wurtzite InSb / r2SCAN / Voigt–Reuss–Hill shear modulus 21.83 GPa / modulus of elasticity (Hill average) 56.03 GPa / C11 75.43 GPa / C12 31.29 GPa / C13 21.78 GPa / C33 87.03 GPa; vs expt.: InSb (F-43m): shear modulus = 22.1 GPa (isotropic average of measured elastic constants); InSb (zincblende, F-43m): Young's modulus = 61.9 GPa (isotropic polycrystal average)
Ga2NAs in P-4m2 / PET-OMat-S (machine-learned potential) / Voigt–Reuss–Hill shear modulus 56.25 GPa / modulus of elasticity (Hill average) 139.4 GPa / C11 198.3 GPa / C12 22.23 GPa / C13 54.05 GPa / C33 144.4 GPa
wurtzite HgTe in P63mc / PET-MAD-S 1.6 (machine-learned potential) / Voigt–Reuss–Hill shear modulus 13.92 GPa / modulus of elasticity (Hill average) 37.35 GPa / C11 59.25 GPa / C12 33.30 GPa / C13 23.88 GPa / C33 73.22 GPa; vs expt.: HgTe (F-43m): shear modulus = 14.7 GPa, Young's modulus = 39.4 GPa (290 K, Hill average from single-crystal stiffnesses)
monoclinic InS in C2/m / PET-MAD-S 1.6+D3(BJ) (machine-learned potential) / Voigt–Reuss–Hill shear modulus 20.16 GPa / modulus of elasticity (Hill average) 50.86 GPa / Poisson's ratio (Voigt–Reuss–Hill average) 0.262
monoclinic Hg3S2Se in C2 / MACE-MPA-0+D3(BJ) (machine-learned potential) / Voigt–Reuss–Hill shear modulus 13.53 GPa / modulus of elasticity (Hill average) 34.54 GPa / Poisson's ratio (Voigt–Reuss–Hill average) 0.276 / longitudinal sound velocity v_l (polycrystalline) 2.296 km s⁻¹ / speed of sound (shear waves, polycrystal) 1.277 km s⁻¹ / Θ_D (elastic) 145.1 K
tetragonal Al3CuNi3Fe in P4mm / PET-OMat-S (machine-learned potential) / Voigt–Reuss–Hill shear modulus 68.61 GPa / modulus of elasticity (Hill average) 180.9 GPa / C11 198.9 GPa / C12 163.3 GPa / C13 133.4 GPa / C33 235.5 GPa
Ag5CuSn2 in Pmm2 / PET-OMat-S (machine-learned potential) / Voigt–Reuss–Hill shear modulus 12.12 GPa / modulus of elasticity (Hill average) 34.46 GPa / Poisson's ratio (Voigt–Reuss–Hill average) 0.422 / longitudinal sound velocity v_l (polycrystalline) 3.107 km s⁻¹ / speed of sound (shear waves, polycrystal) 1.139 km s⁻¹ / Θ_D (elastic) 145.1 K
rhombohedral AlFeO3 in R32 / rigid-ion Morse (force field) / Voigt–Reuss–Hill shear modulus 126.8 GPa / modulus of elasticity (Hill average) 325.8 GPa / Poisson's ratio (Voigt–Reuss–Hill average) 0.285 / longitudinal sound velocity v_l (polycrystalline) 9.286 km s⁻¹ / speed of sound (shear waves, polycrystal) 5.091 km s⁻¹ / Θ_D (elastic) 815.9 K